formula	symmetry	case	theory	remark	result
GeNa₂O₆Te	P3̄1c	-	HSE06	-	calculated band gap 5.02 eV
In₄Te₃	Pnnm	Na at an interstitial site	a hydrogen-like model (on r2SCAN+rVV10's band mass)	a hydrogen-like estimate	defect's donor level, below the conduction-band bottom 0.00 eV; defect's deepest level, from the nearer band edge 0.00 eV
Co₅Pt₄	I4/mmm	-	r²SCAN	-	density 15.23 g/cm³; energy above competing phases 23 meV/atom; cohesive energy 5.26 eV/atom; states at Fermi level 0.78 per eV per atom
As₂NbTi₃	I4mm	-	r²SCAN	-	volume 16.1 Å³/atom
SSeZn₂	P4̄m2	pH: 7	a Pourbaix diagram (r2SCAN+rVV10, with tabulated energies of ions and oxides)	-	driving force to decompose in water at pH 7 and 1.23 V 3.21 eV per atom; share of its atoms other than O and H that dissolve or leave as gas at pH 7 and 1.23 V 100 %; volume of the solids with oxygen that it turns into at pH 7 and 1.23 V, over its own 0.0
Li2ZnSnS4	Pc	(010) surface	r²SCAN	-	surface energy 0.36 J/m2
(323̄)-oriented Al₈In₃Sb₁₂Sc surface	P1	-	r²SCAN	-	surface energy 0.59 J/m2
In₅LaMg	P4/mmm	-	r²SCAN	-	volume 26.9 Å³/atom
HfMnTa	Imma	-	r²SCAN	-	shear modulus 64 GPa; Young's modulus 164 GPa
(130)-oriented Nb₅S₄ surface	I4/m	-	r²SCAN	-	work function 3.80 eV
HoNi2Si3	I4/mmm	-	r²SCAN	4f levels left out	calculated band gap 0.00 eV
Sr2Pt2Cd	Immm	-	r²SCAN	-	density 9.04 g/cm³; energy above competing phases 1 meV/atom; cohesive energy 4.02 eV/atom; states at Fermi level 0.45 per eV per atom
AuLa₂Si₃	Fmmm	-	r²SCAN	-	density 6.88 g/cm³; energy above competing phases -42 meV/atom; cohesive energy 5.12 eV/atom; states at Fermi level 0.35 per eV per atom
AsCdP	I2₁2₁2₁	-	r2SCAN+rVV10	-	shear modulus 26 GPa; Young's modulus 66 GPa
Ta2BS	P63/mmc	-	PBEsol	-	shear modulus 132 GPa; Young's modulus 328 GPa
Co₃Ti₅	P4/mmm	-	a learned potential, on slabs that it relaxed and DFT didn't	-	mean surface energy of the equilibrium shape, from slabs that a learned potential relaxed and DFT didn't 2.36 J/m²; share of the equilibrium shape on its main form of face, from slabs that a learned potential relaxed and DFT didn't 42 %; flatness of the equilibrium shape, from slabs that a learned potential relaxed and DFT didn't 1.011; elongation of the equilibrium shape, from slabs that a learned potential relaxed and DFT didn't 1; sphericity of the equilibrium shape, from slabs that a learned potential relaxed and DFT didn't 0.95